Computed values

Q: What does PBE give for PtNi3SiGe3 (#6) (uniaxial strain ∥ [001]: -0.8%)?
A: The a-axis length is 5.439 Å, the cell length b is 3.528 Å, the length of lattice vector c is 5.887 Å, the crystal density is 9.071 g/cm^3, the average nearest-neighbor distance is 2.378 Å and the shortest bond length from Pt to its first coordination sphere is 2.458 Å.

Task: estimate the PBEsol result for ordered Cd0.8Hg0.2S (#44) (ε_biax = +2% in the (001) plane).
Answer: electron effective mass m* 0.08 m₀

Q: What does PBEsol give for Zn4S2SeTe (#25) (ε_biax = -2% in the (010) plane) (remark: doubtful)?
A: The static ε_r is 10.2.

Q: What does GFN1-xTB (tight binding) give for WMo3S6Se2 (P-6m2) (+1.5% uniaxial strain along [11-20])?
A: The computed lowest direct band-gap energy E_dir is 0.434 eV.

Task: estimate the r²SCAN result for Ba2Bi2O5 (#14) (ε_biax = -1.2% in the (001) plane).
Answer: a-axis length 7.326 Å, cell length b 7.453 Å, length of lattice vector c 6.250 Å, crystal density 7.665 g/cm^3, average nearest-neighbor distance 2.204 Å and shortest bond length from Bi to its first coordination sphere 2.066 Å
When Ba2Bi2O5 (P21/c) is measured, a = 7.341, b = 7.579, c = 6.072 Å (synchrotron X-ray and neutron powder diffraction, on the paper's own axes).

Task: estimate the LDA (VWN) result for InSbO2S2 (#65) (remark: doubtful).
Answer: electronic DOS in a window of about ±0.2 eV centered on the Fermi energy 0.068 states/eV per atom

Task: estimate the PBEsol result for Si2COS (Cc).
Answer: a-axis length 9.320 Å, cell length b 6.175 Å, length of lattice vector c 5.451 Å, crystal density 2.465 g/cm^3, average nearest-neighbor distance 1.783 Å and β (conventional cell) 93.05 deg

Q: What does LDA give for Na2Au2TeSe (#99) (pressure: 0.5 GPa)?
A: The average volume per atom is 21.7 Å³/atom.

Q: What does LDA give for SbGa2N3 (P3m1)?
A: The crystal density is 6.569 g/cm^3, the average nearest-neighbor distance is 1.991 Å, the a-axis length is 3.182 Å, the length of lattice vector c is 17.48 Å and the average nearest-neighbor distance at the 4-coordinate Sb site is 2.255 Å.

Q: What does SevenNet-l3i5+D3(BJ) (machine-learned potential) give for paraelectric LiNbO3 (R-3c)?
A: The average volume per atom is 10.9 Å³/atom.
When it is measured, the volume is 10.29 Å³/atom (diffraction).

Q: What does PBE+D3(BJ)+SOC give for a free-standing 2D crystal of InTe (remark: without LO-TO splitting)?
A: The highest Γ-point phonon frequency is 202 cm^-1.

Q: What does optB88-vdW give for K2CuF4 (#12) (using the K2AgF4 cell parameters)?
A: The maximum spin magnetic moment on a single atom is 0.686 μ_B.